HSE06 predicts that Tl$_{3}$SO$_{4}$F in P-43m has a volumetric mass density of 6.711 g/cm³, an average nearest-neighbor distance of 2.074 Å, an a-axis length of 5.648 Å and a ⟨d$_{NN}$⟩ (Tl site, 6-fold coordination) of 2.886 Å. MACE-MPA-0 (machine-learned potential) gives B1 yttrium nitride (remark: without LO-TO splitting) a highest optical phonon frequency at Γ of 198 1/cm. PBEsol+D3(BJ) predicts that BaSr$_{2}$Tl$_{3}$Sn$_{3}$H$_{3}$ in R3 has a mean atomic volume of 24 Å^3/atom. PBEsol+D3(BJ) predicts that ZnSiN2 in I-42d (at 4.5 GPa) has a theoretical minimum direct band gap of 3.357 eV. r²SCAN gives Ca$_{3}$S$_{2}$BrCl in Cm a Debye temperature derived from elastic moduli of 306.7 K. r²SCAN gives VCo3Al2 in P4/mmm an E$_{form}$ of -0.4 eV/atom. HSEsol predicts that Ti$_{2}$ZnSn in P4/mmm has a Debye temperature derived from elastic moduli of 437.3 K. PBEsol gives SmTlSe$_{2}$ in R-3m (remark: without LO-TO splitting) a highest optical phonon frequency at Γ of 150 1/cm. PET-OMAD-S (machine-learned potential) gives B$_{3}$PAsSb in Cm (+1.6% uniaxial strain along [100]) a direction-averaged lattice contribution to the thermal conductivity at 300 K of 131.1 W m-1 K-1 and a mean κ$_{lat}$ of the monoisotopic crystal at T = 300 K of 146.2 W m-1 K-1. PBEsol gives ordered Ge$_{0.5}$Si$_{0.5}$O$_{2}$ in Cmmm (at 8 GPa) (remark: without LO-TO splitting) a highest optical phonon frequency at Γ of 909 1/cm. rSCAN gives NiAuAl$_{2}$ in P3m1 a mean atomic volume of 15 Å^3/atom. PET-OMat-S (machine-learned potential) predicts that Sr$_{2}$Zn$_{3}$ in P-3m1 has a min. optical phonon freq. at Γ (imag. as negative) of 47.97 1/cm. BEEF-vdW predicts that RuCu$_{3}$ in Cmmm has a mean atomic volume of 13 Å^3/atom. r²SCAN gives Hf5Ru3 in P4/mmm an E$_{form}$ of -0.6 eV/atom. rSCAN predicts that Heusler VNi$_{2}$Sn has a net spin moment of 0.5 μB/atom. As measured, unstrained Ba(La0.5Ta0.5)O3 (alloy) has a static permittivity of 37 (ceramic, microwave frequency). r²SCAN+D3(BJ) predicts that Ba$_{2}$LaTaO$_{6}$ in C2/m (-1% biaxial strain in the (001) plane) has a total (electronic + ionic) dielectric constant of 33. In the lab, Ga2AlN3 (alloy, P63mc) shows a band gap of 4.09 eV (film, photoluminescence peak). r²SCAN predicts that Ga2AlN3 in Cmc21 has a theoretical VBM–CBM gap of 3.2 eV. PBEsol+DMFT gives Ni$_{2}$GaSi in P6$_{3}$/mmc a largest screened d-shell local moment in the paramagnetic phase of 0.018 μB, a highest instantaneous on-site magnetic moment of the d electrons of 0.962 μB and a quasiparticle mass renormalisation of 1.164. r²SCAN gives RuGa2 in Fddd a largest Ga–ligand distance in the first coordination shell of 2.775 Å. LDA gives CsTl$_{2}$TaO$_{4}$ in Cm (remark: doubtful: it includes the strain energy of another functional's geometry) an E$_{form}$ of -2.0 eV/atom. Experiment gives TiO2 (anatase, I41/amd) at ambient pressure a smallest direct gap of 3.5 eV. HISS predicts that ramsdellite titanium dioxide (at 10 GPa) has a theoretical minimum direct band gap of 5.226 eV. PET-MAD-S 1.6 (machine-learned potential) gives NbRuP in F-43m an E$_{form}$ of -0.7 eV/atom. r²SCAN gives TaNbPt3 in Cmcm a volumetric mass density of 17.82 g/cm³, an average nearest-neighbor distance of 2.780 Å, an a-axis length of 3.980 Å, a b of 20.21 Å, a length of lattice vector c of 3.981 Å and a ⟨d$_{NN}$⟩ (Pt site, 12-fold coordination) of 2.839 Å. HSE06 gives Mg$_{5}$TiAl$_{2}$ in C222 a mean atomic volume of 20 Å^3/atom.